Computed values

* Li₂SrGeS₄ [I-42m]: PET-OMAD-S (machine-learned potential) V/N 20 Å³ per atom; vs experimental value: volume = 20.73 Å³/atom (293 K, diffraction)
* PtBi2 [I4/mmm]: PBEsol V/N 24 Å³ per atom; vs experimental value: PtBi2 (Pa-3): volume = 25.08 Å³/atom (diffraction)
* FeSi-type MnSi: PBE V/N 12 Å³ per atom; vs experimental value: volume = 11.82 Å³/atom (diffraction)
* As₂S₃ [C2/m]: r2SCAN+rVV10 V/N 22 Å³ per atom; vs experimental value: As2S3 (P21/c): volume = 23.38 Å³/atom (diffraction)
* ScCoRh [Imma]: PBE V/N 15 Å³ per atom
* TaNb₅O₁₅ [P1]: PBEsol V/N 13 Å³ per atom
* ordered CdTe₀.₇₅Se₀.₂₅ [P-43m]: PBE V/N 35 Å³ per atom
* wurtzite CuCl [P63mc]: r2SCAN V/N 19 Å³ per atom; vs experimental value: volume = 21.25 Å³/atom (diffraction)